Calculated properties

formula & space group & system & theory & result & observed \\
\hline
ordered NiGe₀.₁₂₅Si₀.₈₇₅ & No. 8 & - & SevenNet-0 (machine-learned potential) & formation energy -0.48 eV per atom & - \\
Sc₂Al₃B₃N₈ & No. 6 & P = 4 GPa & r²SCAN & electron effective mass 1.52 electron masses & - \\
cubic SrMoO₃ & - & - & PBEsol & volume 12.4 Å³ per atom & - \\
Ba2LaTaO6 & R-3 & +1.5% biaxial strain in the (0001) plane & PBE & energy relative to the unstrained cell 4.761 meV/atom; mean in-plane stress, positive in tension 3.089 GPa & - \\
Lu₃NiGa₅ & No. 189 & ε_[0001] = +1%, uniaxial & MS2 & density of states within about 0.2 eV of the Fermi level 0.239 states/eV per atom; energy relative to the unstrained cell 0.779 meV/atom; uniaxial stress, positive in tension 1.914 GPa & - \\
Ba₂SrTi₃O₉ & No. 8 & - & PBE & electron effective mass 1.21 electron masses & - \\
GdGa₂AlO₆ & No. 8 & - & SevenNet-l3i5 (machine-learned potential) & bulk modulus 126 GPa & - \\
MgNiV₄O₈ & No. 9 & - & PBE+U & largest spin moment on one atom 1.880 μB & - \\
ZrSi₅N₈ & No. 82 & - & PBE & electron effective mass 0.44 electron masses & - \\
SbBN₂ & No. 187 & lattice parameters set to AlBN₂ values & rev-vdW-DF2 & density of states within about 0.2 eV of the Fermi level 0.470 states/eV per atom; mean Fermi velocity 4.082 10⁵ m/s & - \\
Mg2Zn2SeTe3 & Pm & +1% biaxial strain in the (001) plane & B3LYP & computed band gap 2.11 eV & - \\
ScAl₂N₃ & No. 156 & (0001) plane strained biaxially by +1% & PET-OMat-S (machine-learned potential) & volume 12.1 Å³ per atom & - \\
InAl₂P₂As & No. 44 & - & PBE & hole mass (harmonic mean over directions) 0.264 m_e & - \\
MnSe & P63/mmc & - & r²SCAN & volume 19.7 Å³ per atom & MnSe (P63mc): volume 24.70 Å³/atom (diffraction) \\
LaLuO₃ & No. 156 & lattice parameters set to LaGdO₃ values & PBEsol & mean distance to the nearest neighbour 2.276 Å; mean distance from the Lu site to its 4 nearest neighbours 2.195 Å & - \\
ordered NaBr₀.₂₅Cl₀.₇₅ & No. 221 & (001) plane strained biaxially by +1.5% & PET-MAD-S 1.6 (machine-learned potential) & volume 23.7 Å³ per atom & - \\